Computed values

Measurements on MoSSe (P3m1) find a band gap of 1.96 eV (film, 1 layer, 13 K, scanning tunnelling spectroscopy). GW (G₀W₀@PBE) gives MoSSe (P-6m2, no. 187) (biaxial ε∥ = -1.6%, (0001) plane) (remark: doubtful) a calculated band gap of 1.2 eV.
HSE06@PBE predicts that PbZnS2 (R3m) has a calculated band gap of 1.3 eV.
Experiment gives Al0.75Ga0.25N (alloy, P63mc) a band gap of 5.2 eV (film, doped, 295 K, photoluminescence). HSE06@PBE gives ordered Al0.75Ga0.25N (P3m1, no. 156) ([1-100]–[0001] shear strain: +4.5%) a calculated band gap of 4.4 eV.
Measurements on In0.25Ga0.75Sb (alloy, F-43m) at ambient pressure find a band gap of 0.5 eV (polycrystal, 300 K, electrical and optical). hybrid DFT (HSE06) gives ordered In0.25Ga0.75Sb (R3m, no. 160) (at 8 gigapascals) a calculated band gap of 0.8 eV.
As measured, Pb (Fm-3m) at ambient pressure has a band gap of 0 eV (a metal, no gap). DFT (LDA) predicts that Pb (Fm-3m, no. 225) (at 1 gigapascals) has a calculated band gap of 0.0 eV.
As measured, unstrained ZrSiO4 (I41/amd) has a band gap of 7.1 eV (estimate from synchrotron-excited luminescence spectra). DFT (r2SCAN) predicts that scheelite-type ZrSiO4 (biaxial ε∥ = -1%, (100) plane) has a calculated band gap of 4.8 eV.
HSE06@PBE gives an atomically thin sheet of ordered W0.75Mo0.25S2 a calculated band gap of 2.4 eV.
AM05 gives Hf5TiN6 (P4/mmm) a calculated band gap of 0.0 eV.
LAK gives Cr4S3Se3 (R3) (+1.6% uniaxial strain along [0001], other dimensions held) a calculated band gap of 0.5 eV.
hybrid DFT (HSE06) gives Sr2ZrTiO6 (Pmm2) a calculated band gap of 4.0 eV.
SCAN predicts that Sn2HfTiO6 (Fm-3m) has a calculated band gap of 2.2 eV.
HSEsol gives Mg3Zr2O7 (Cmc21, no. 36) (at the lattice parameters of Mg3Ti2O7) a calculated band gap of 6.0 eV.
Measurements on GaTe (C2/m) find a band gap of 1.69 eV. HSE06@PBE predicts that GaTe (P63mc) has a calculated band gap of 0.5 eV.
rev-vdW-DF2 gives VMoSe2Te2 (P-6m2, no. 187) a calculated band gap of 0.0 eV.
DFT-PBE gives ordered Sn0.125Si0.375Ge0.5 (Amm2, no. 38) (biaxial ε∥ = -1.2%, (010) plane) a calculated band gap of 0.0 eV.
DFT-PBEsol predicts that HfZr2V2N5 (R-3m, no. 166) (biaxial ε∥ = +3%, (11-20) plane) has a calculated band gap of 0.0 eV.
PBEsol0 gives SiSSe (P3m1, no. 156) a calculated band gap of 2.0 eV.
HSE06@PBE gives ordered In0.5Al1.5O3 (Cm, no. 8) a calculated band gap of 4.2 eV.
HSEsol gives AgCu2Al3O6 (C2/m, no. 12) (biaxial ε∥ = -1.5%, (001) plane) a calculated band gap of 3.2 eV.
PBE0@PBE predicts that scheelite-type HfGeO4 (at 20 gigapascals) has a calculated band gap of 7.5 eV.
AM05 predicts that GeHf2O6 (C2, no. 5) has a calculated band gap of 4.2 eV.
hybrid DFT (HSE06) predicts that ZnGaS2Cl (P2/m, no. 10) (at 1.5 gigapascals) has a calculated band gap of 1.9 eV.
DFT (LDA) gives ScInAl2O6 (P-3m1) (at 9 GPa) a calculated band gap of 3.2 eV.
DFT (r2SCAN) predicts that HfRhGe (P-62m, no. 189) (under uniaxial strain of -2% in the [0001] direction) has a calculated band gap of 0.0 eV.